crystal, symmetry, case, method, result
(110) monoclinic NiMgGe2O6 surface, "C2/c, No. 15", -, r2SCAN+U, adsorption energy for H2O bound to a cationic metal or metalloid centre -1.23 eV; adsorption energy for CO bound to a cationic metal or metalloid centre -0.60 eV; adsorption energy difference (CO minus H2O) at a metal or metalloid cation site 0.62 eV
V4GaC3, P63/mmc, pH: 7, "a Pourbaix diagram (r2SCAN, with tabulated energies of ions and oxides)", "ΔG_pbx (pH 7, 0 V) 0.89 eV/atom; fraction of non-O, non-H atoms dissolved or released as gas at pH 7 and 0 V 38 %; volume of oxygen-bearing solid decomposition products relative to the original volume at 0 V and pH 7 1.5"